Simulation summary

When Be₄CsP₂As (space group P4/mmm) is calculated with DFT (PBEsol), the mean atomic volume is 17.2 Å^3/atom. We ran DFT-LDA on Ag₂TeF₆ (space group R-3) (remark: doubtful: it relaxed to a cell whose proportions differ from the given one's by over 8%) and found that its formation enthalpy is -1.53 eV/atom. When ErSc3In2N6 (space group P3m1) is calculated with DFT (r2SCAN), the mean atomic volume is 12.3 Å^3/atom. When GaHg₂CuSe₄ (space group I-42m) is calculated with PET-OMAD-S (machine-learned potential), the elastic modulus C44 is 27.66 GPa, the νH is 0.349, the longitudinal sound speed in the polycrystalline material is 3.426 km/s, the polycrystalline transverse sound velocity is 1.650 km/s and the θD from the mean sound velocity is 189.1 K. When CdLi₂SiSe₂STe (space group Cm) ((001) plane strained biaxially by +2.4%) is calculated with DFT (r2SCAN), the longest Te bond length in the first coordination shell is 2.861 Å and the out-of-plane strain ε⊥ for the (001) orientation is -3.031 %. We ran DFT (PBEsol) on Ti2NbIn (space group Fm-3m) and found that its bulk resistivity at room temperature is 26.0 μΩ·cm. When ordered Mg₀.₆Zn₀.₄Se (space group I-4m2) is calculated with DFT (r2SCAN), the hole conductivity effective mass (directional harmonic mean) is 0.461 mₑ. We ran hybrid DFT (HSE06) on RhAg2Ga (space group P4/mmm) and found that its calculated Eg is 0.00 eV. We ran LDA (VWN) on Mo (space group Im-3m) and found that its density of electronic states g(E) within roughly 0.2 eV on either side of the Fermi level is 0.634 states/eV per atom, its Fermi velocity averaged over the Fermi surface is 7.867 10⁵ m/s, its Drude plasma energy ħω_p averaged over directions is 8.693 eV and its product of resistivity and electron mean free path, averaged over directions is 5.957 10⁻¹⁶ Ω m². Experimentally, Mo (Im-3m) has a plasma energy of 7.5 eV. Experimentally, Mo (Im-3m) has a product of resistivity and mean free path of 6.2 10⁻¹⁶ Ω m² (film, 295 K, by Fuchs' model, Fuchs-Sondheimer fit of resistivity against thickness). We ran DFT (r2SCAN) on Mg3CdSSeTe2 (space group Cm) and found that its formation enthalpy is -1.12 eV/atom. We ran hybrid DFT (HSE06) on CoVSi (space group F-43m) and found that its calculated smallest valence-to-conduction band gap at the same k-point is 2.001 eV, its VRH shear modulus G is 120.5 GPa, its Hill-averaged Young's modulus is 305.6 GPa, its elastic modulus C11 is 373.6 GPa, its elastic modulus C12 is 142.5 GPa and its elastic modulus C44 is 123.9 GPa. We ran hybrid DFT (HSE06) on Sn₃CdTeSSe₂ (space group Amm2) and found that its calculated Eg is 0.00 eV. When Al₂ScIn₃Sb₆ (space group Pmm2) is calculated with DFT (r2SCAN), the hole conductivity effective mass (directional harmonic mean) is 0.267 mₑ, the VRH shear modulus G is 19.06 GPa, the Hill-averaged Young's modulus is 50.42 GPa, the νH is 0.323 and the longitudinal sound speed in the polycrystalline material is 3.864 km/s. When InHfTaC (space group P-6m2) is calculated with DFT (r2SCAN), the bulk resistivity at room temperature is 28.6 μΩ·cm. We ran r2SCAN+D3(BJ) on sulfuryl azide fluoride (N₃SO₂F) (space group Cc) (at a pressure of 0.5 GPa) and found that its mean atomic volume is 13.4 Å^3/atom. We ran SevenNet-0 (machine-learned potential) on InGa₂Sc₂N₅ (space group Immm) and found that its θD from the mean sound velocity is 587.6 K.